At the DFT-PBE level, KCu4S3 (space group P4/mmm) shows a computed E_gap of 0.00 eV. As measured, it has a band gap of 0 eV (metallic, no gap).
According to DFT-PBEsol, rock-salt SnTe (space group Fm-3m) has a V/N of 31.1 Å3/atom. In experiments on it, the volume is 31.45 Å³/atom (diffraction).
According to DFT-PBEsol, GaAlP₂ (space group P-4m2) (uniaxially strained by +3% along [100]) (remark: doubtful) has an ε_s of 11.8.
According to DFT-PBEsol, MnSe (space group P6₃/mmc) (under 8 GPa) (remark: not the ground state) has a V/N of 15.1 Å3/atom. In the lab, MnSe (P63mc) at ambient pressure shows a volume of 24.70 Å³/atom (diffraction).